Computed values

| crystal | space group | method | remark | result | lab value |
|---|---|---|---|---|---|
| lithium gallate | #92 | DFT-HSE06 | - | formation energy -2.10 eV/atom | - |
| Au2S | P4/nmm | r2SCAN+rVV10 | - | volume 22.5 Å³/atom | Au2S (Pn-3m): volume = 21.09 Å³/atom (diffraction) |
| NaNb3O5F6 | P6322 | r2SCANh | - | computed band gap 4.42 eV | - |
| Zn(OH)2·H2O(10-1) slab | #9 | DFT-r2SCAN | may be polar | surface energy 0.60 J/m2 | - |